Calculated properties

PW91 gives fcc gold a ħω_p (directional average) of 8.822 eV and an orientationally averaged ρλ figure of merit of 8.759 10⁻¹⁶ Ω m². In the lab, it shows a plasma energy of 9.03 eV (Drude fit by eye to infrared optical constants).

vdW-DF-cx gives B2 CuPd (#221) (1 + 1 superlattice) a ħω_p (directional average) of 5.956 eV and an orientationally averaged ρλ figure of merit of 9.246 10⁻¹⁶ Ω m².

PBE predicts that Pd (palladium) (#225) has a ħω_p (directional average) of 7.428 eV and an orientationally averaged ρλ figure of merit of 4.146 10⁻¹⁶ Ω m². As measured, it has a plasma energy of 5.46 eV (Drude fit by eye to infrared optical constants).

PBE gives PtAu (#129) (2 + 2 superlattice) a ħω_p (directional average) of 5.512 eV, an intraband plasma energy for polarisation parallel to the basal plane of 5.969 eV, a ħω_p,c of 4.459 eV, an orientationally averaged ρλ figure of merit of 8.672 10⁻¹⁶ Ω m², a resistivity–mean free path product in the basal plane of 7.344 10⁻¹⁶ Ω m² and a c-axis resistivity–mean free path product of 13.59 10⁻¹⁶ Ω m².

PBEsol gives CuRh (#166) (1 + 1 superlattice) a ħω_p (directional average) of 7.030 eV, an intraband plasma energy for polarisation parallel to the basal plane of 7.506 eV, a ħω_p,c of 5.965 eV, an orientationally averaged ρλ figure of merit of 4.987 10⁻¹⁶ Ω m², a resistivity–mean free path product in the basal plane of 4.814 10⁻¹⁶ Ω m² and a c-axis resistivity–mean free path product of 5.374 10⁻¹⁶ Ω m².

PBE predicts that L10 CuNi (#123) (1 + 1 superlattice) has a ħω_p (directional average) of 5.637 eV, an intraband plasma energy for polarisation parallel to the basal plane of 5.908 eV, a ħω_p,c of 5.051 eV, an orientationally averaged ρλ figure of merit of 6.881 10⁻¹⁶ Ω m², a resistivity–mean free path product in the basal plane of 6.055 10⁻¹⁶ Ω m² and a c-axis resistivity–mean free path product of 9.461 10⁻¹⁶ Ω m².

PBE predicts that SnPb (#123) (1 + 1 superlattice) has a ħω_p (directional average) of 8.835 eV, an intraband plasma energy for polarisation parallel to the basal plane of 9.070 eV, a ħω_p,c of 8.347 eV, an orientationally averaged ρλ figure of merit of 8.421 10⁻¹⁶ Ω m², a resistivity–mean free path product in the basal plane of 8.077 10⁻¹⁶ Ω m² and a c-axis resistivity–mean free path product of 9.204 10⁻¹⁶ Ω m².

MS2 predicts that L10 PdPt (#123) (1 + 1 superlattice) has a ħω_p (directional average) of 7.858 eV, an intraband plasma energy for polarisation parallel to the basal plane of 7.922 eV, a ħω_p,c of 7.729 eV, an orientationally averaged ρλ figure of merit of 4.314 10⁻¹⁶ Ω m², a resistivity–mean free path product in the basal plane of 4.316 10⁻¹⁶ Ω m² and a c-axis resistivity–mean free path product of 4.311 10⁻¹⁶ Ω m².